Simulation summary

Task: estimate the MACE-MPA-0 (machine-learned potential) result for K3MoF6 (space group Fm-3m) (at 15 GPa).
Answer: cell volume per atom 15.3 Å³/atom

Q: What does vdW-DF give for zinc vanadium oxide (ZnVO₃) (space group Cmcm) (remark: doubtful: it includes the strain energy of another functional's geometry)?
A: The E_f is -2.32 eV atom⁻¹.

Q: What does PW91 give for Si₅Ge₃ (space group P4̄3m) (-2.4% biaxial strain in the (111) plane)?
A: The theoretical energy band gap is 0.30 eV.

Task: estimate the GGA-PBE result for calcium cadmium oxide (CaCdO₂) (space group P4/mmm).
Answer: calculated density 5.147 g/cm³, mean nearest-neighbor separation 2.284 Å, cell parameter a 4.300 Å, length of lattice vector c 3.219 Å and average nearest-neighbor distance at the 4-coordinate Cd site 2.150 Å

Task: estimate the GGA-PBEsol result for PbSiO₃ (space group Pm3̄m) (on the lattice of PbGeO3).
Answer: mean nearest-neighbor separation 2.080 Å and average nearest-neighbor distance at the 6-coordinate Si site 1.921 Å

Task: estimate the r²SCAN result for tetragonal RbH₂PO₄.
Answer: E_f -1.95 eV atom⁻¹
Experimentally, it has a formation enthalpy of -1569.7 kJ/mol (298 K).

Task: estimate the AM05 result for cadmium manganese oxide (CdMn₂O₃) (space group C2/m) (spins ferromagnetic).
Answer: mean density of states in a window of roughly ±0.4 eV centred on E_F 0.217 states/eV per atom, DOS spin polarization near E_F 37.23 % and largest atomic spin magnetic moment 4.083 Bohr magnetons

Q: What does GGA-PBEsol give for Cd2BiCl (space group P-6m2)?
A: The mean density of states in a window of roughly ±0.2 eV centred on E_F is 0.240 states/eV per atom and the mean Fermi velocity ⟨v_F⟩ is 4.856 10⁵ m/s.

Task: estimate the GGA-PBE result for trigonal Y₂O₂S (+2% biaxial strain in the (11-20) plane).
Answer: cell volume per atom 17.0 Å³/atom

Q: What does r²SCAN give for Mg₄Cl₅F₃ (space group P4̄3m)?
A: The E_f is -2.30 eV atom⁻¹.

Task: estimate the GGA-PBE result for manganese aluminum antimonide (Mn₂AlSb) (space group P2₁).
Answer: mean density of states in a window of roughly ±0.2 eV centred on E_F 0.511 states/eV per atom, DOS spin polarization near E_F -42.43 % and largest atomic spin magnetic moment 2.346 Bohr magnetons

Q: What does DFT-LDA give for 2H-WTe2 (space group P63/mmc) (remark: without LO-TO splitting)?
A: The highest-frequency Γ mode without LO–TO splitting is 249 cm⁻¹.

Task: estimate the PET-OMat-S (machine-learned potential) result for intermetallic Zr₂VWMn₄ (space group R3̄m) (remark: without LO-TO splitting).
Answer: highest-frequency Γ mode without LO–TO splitting 266 cm⁻¹

Task: estimate the rev-vdW-DF2 result for WFeS₃Se (space group P3m1).
Answer: magnetization M 0.29 μB/atom

Q: What does GGA-PBE give for a two-dimensional structure of manganese bismuth indium telluride (MnBiInTe₄)?
A: The magnetization M is 0.71 μB/atom.

Q: What does PET-OMat-S (machine-learned potential) give for InAlN2 (space group P3m1) (-2% biaxial strain in the (11-20) plane)?
A: The total energy per atom referenced to zero strain is 10.05 meV atom⁻¹ and the average in-plane normal stress (+ tensile, − compressive) is -6.013 GPa.

Task: estimate the DFT-LDA result for strontium hafnium lead oxide (Sr₂HfPbO₆) (space group Fm3̄m).
Answer: effective mass of electrons 0.32 m₀

Q: What does GGA-PBE give for lanthanum lutetium oxide (La₃LuO₆) (space group R3̄)?
A: The E_f is -3.53 eV atom⁻¹.

Task: estimate the SevenNet-l3i5 (machine-learned potential) result for scandium indium oxide (ScInO₃) (space group R3̄c) (remark: without LO-TO splitting).
Answer: highest-frequency Γ mode without LO–TO splitting 603 cm⁻¹

Q: What does GGA-PBE give for spinel Sn3N4 (space group Fd-3m) (at 6 GPa) (remark: doubtful)?
A: The hole conductivity effective mass (directional harmonic mean) is 0.827 m₀.

Task: estimate the GGA-PBEsol result for ZrHf₃C₃Sn (space group P3m1) (at 6 GPa).
Answer: mean density of states in a window of roughly ±0.2 eV centred on E_F 0.477 states/eV per atom

Q: What does GGA-PBEsol give for rubidium copper aluminum nitride (RbCuAlN₂) (space group P4̄m2) (+0.5% biaxial strain in the (001) plane)?
A: The cell parameter a is 3.660 Å, the length of lattice vector c is 6.214 Å, the calculated density is 4.071 g/cm³, the mean nearest-neighbor separation is 2.175 Å, the shortest Cu–X distance (X in the first shell) is 1.967 Å and the longest Cu bond length in the first coordination shell is 1.967 Å.

Task: estimate the PET-MAD-S 1.6 (machine-learned potential) result for intermetallic La₂In₃Sn₂Pb (space group Pmmm).
Answer: compression modulus 43 GPa

Task: estimate the SevenNet-l3i5 (machine-learned potential) result for intermetallic CoCu₂Al (space group Cmmm).
Answer: lowest optical phonon frequency at Γ (imaginary shown as negative) 119.5 cm⁻¹

Task: estimate the SevenNet-l3i5 (machine-learned potential) result for YAlSi2O7 (space group C2).
Answer: compression modulus 153 GPa

Task: estimate the revPBE result for tantalum tungsten molybdenum carbide (TaW₂Mo₂C₅) (space group P3m1) (P3m1 order with 7% unlike pairs).
Answer: theoretical energy band gap 0.00 eV

Task: estimate the PBE+D3 result for magnesium selenide (MgSe₂) (space group I4/mmm).
Answer: mean density of states in a window of roughly ±0.2 eV centred on E_F 0.373 states/eV per atom and mean Fermi velocity ⟨v_F⟩ 4.424 10⁵ m/s

Q: What does DFT-LDA give for AlZrN2 (space group P-3m1)?
A: The mean density of states in a window of roughly ±0.2 eV centred on E_F is 0.240 states/eV per atom and the mean Fermi velocity ⟨v_F⟩ is 7.071 10⁵ m/s.

Task: estimate the SevenNet-0 (machine-learned potential) result for CaAl2Si2 (space group P-3m1) (+2% biaxial strain in the (0001) plane) (remark: without LO-TO splitting).
Answer: highest-frequency Γ mode without LO–TO splitting 331 cm⁻¹

Task: estimate the GGA-PBEsol result for brownmillerite In₂Ba₂O₅.
Answer: cell parameter a 16.61 Å, lattice constant b 6.133 Å, length of lattice vector c 5.959 Å, calculated density 6.393 g/cm³, mean nearest-neighbor separation 2.210 Å and shortest O–X distance (X in the first shell) 2.042 Å
Experimentally, In2Ba2O5 (Ima2) has a = 16.754, b = 6.105, c = 5.973 Å (diffraction, on the paper's own axes).

Q: What does DFT-LDA give for intermetallic NbRe (space group Cmmm)?
A: The mean density of states in a window of roughly ±0.2 eV centred on E_F is 0.596 states/eV per atom and the mean Fermi velocity ⟨v_F⟩ is 6.918 10⁵ m/s.

Q: What does GGA-PBEsol give for sodium thallium oxide (NaTlO) (space group P6₃mc)?
A: The hole conductivity effective mass (directional harmonic mean) is 1.532 m₀.